Simulation summary

ScAlGe [I4/mmm] by rVV10 → density of states within about 0.2 eV of the Fermi level 0.419 states/eV per atom
MoNi5 [P-62m] by r²SCAN → density 9.644 g/cm³, mean distance to the nearest neighbour 2.489 Å, lattice constant a 4.363 Å, lattice constant c 4.068 Å, mean distance from the Mo site to its 12 nearest neighbours 2.523 Å
FeRhCoSi [F-43m], -1% uniaxial deformation along [001] by r2SCAN+rVV10 → density of states within about 0.2 eV of the Fermi level 0.637 states/eV per atom, mean Fermi velocity 3.623 10⁵ m/s, spin polarisation near the Fermi level -51.58 %, largest spin moment on one atom 3.251 μB, energy relative to the unstrained cell 0.468 meV/atom, uniaxial stress, positive in tension -1.402 GPa
alpha-platinic oxide [P63mc], -2% equibiaxial strain in (0001) by r2SCAN+D3(BJ) → energy relative to the unstrained cell 13.82 meV/atom, mean in-plane stress, positive in tension -9.277 GPa
Hg3STe2 [Imm2] by r2SCAN+D3(BJ)+SOC → volume 31.2 Å³/atom
VMo [P4/nmm], superlattice period 2 + 2 by GGA-PBEsol → density of states within about 0.4 eV of the Fermi level 0.808 states/eV per atom, shear modulus (Hill average) 88.18 GPa, Young's modulus (Hill average) 235.6 GPa, Drude plasma energy (mean over directions) 7.453 eV, Drude plasma energy (in the basal plane) 7.548 eV, Drude plasma energy (along c) 7.258 eV
LiIBr2 [P63/mmc], +1% uniaxial strain along [1-100] by r²SCAN (remark: without LO-TO splitting) → highest zone-center phonon 255 cm-1
CaPtPb2O6 [Cmmm], +1.5% uniaxial strain along [100] by HSE → lowest optical phonon at the zone centre (negative if imaginary) 71.12 cm⁻¹
Pb5C4Ge [I-4m2], +1% equibiaxial strain in (001) by PET-OMat-S (machine-learned potential) → volume 21.9 Å³/atom
Cs2VI3F [Immm] by r²SCAN → magnetic moment 0.43 μB/atom
TiPt8 [I4/mmm] by r²SCAN → density of states within about 0.2 eV of the Fermi level 0.881 states/eV per atom
AuInSe2 [R3m] by GGA-PBEsol → volume 21.9 Å³/atom
TiMo3 [Cmcm], using the TiV3 cell parameters by r²SCAN → mean distance to the nearest neighbour 2.615 Å, mean distance from the Mo site to its first shell of neighbours 2.806 Å
AgIn2PSe2 [I-4m2], -1% biaxial strain in the (001) plane by r²SCAN → lowest optical phonon at the zone centre (negative if imaginary) 29.12 cm⁻¹
Ta2Se3 [P21/m], +2.4% equibiaxial strain in (100) by r²SCAN → density of states within about 0.2 eV of the Fermi level 0.399 states/eV per atom, energy relative to the unstrained cell 10.20 meV/atom, mean in-plane stress, positive in tension 3.169 GPa
TiSnO [P3m1], using the HfSnO cell parameters by r2SCAN+rVV10 (remark: without LO-TO splitting) → highest zone-center phonon 307 cm-1
Ti3Sn [Pm-3m], -0.5% uniaxial strain along [111] by HSEsol → density of states within about 0.2 eV of the Fermi level 0.819 states/eV per atom, energy relative to the unstrained cell 0.349 meV/atom, uniaxial stress, positive in tension -1.325 GPa
Sr2Ir2AlSi [P4mm], -3% equibiaxial strain in (001) by HSE12 (remark: without LO-TO splitting) → highest zone-center phonon 400 cm-1
LaRu2Si2N [I4/mmm], +3% uniaxial strain along [110] by r²SCAN (remark: without LO-TO splitting) → highest zone-center phonon 981 cm-1
MnPt8 [I4/mmm], [100]–[001] shear strain: +2.25% by r²SCAN → density of states within about 0.2 eV of the Fermi level 0.944 states/eV per atom, spin polarisation near the Fermi level 14.52 %, largest spin moment on one atom 4.121 μB, energy relative to the unstrained cell 2.614 meV/atom, shear stress 2.462 GPa
HfTe [P63mc] by r²SCAN → volume 27.7 Å³/atom
TaMoZnPt [Pmmm] by MACE-MPA-0 (machine-learned potential) → shear modulus (Hill average) 78.02 GPa, Young's modulus (Hill average) 210.5 GPa, Poisson's ratio (Hill average) 0.349, longitudinal speed of sound in a polycrystal 4.829 km/s, transverse speed of sound in a polycrystal 2.327 km/s, elastic Debye temperature 312.5 K
Ti2CuPdGa2 [P-6m2] by PET-OMAD-S (machine-learned potential) → shear modulus (Hill average) 53.80 GPa, Young's modulus (Hill average) 142.2 GPa, elastic constant C11 247.5 GPa, elastic constant C12 108.4 GPa, elastic constant C13 85.52 GPa, elastic constant C33 169.1 GPa
BaZnGe [P63/mmc] by GGA-PBEsol → volume 26.6 Å³/atom [measured: volume 27.68 Å³/atom (diffraction)]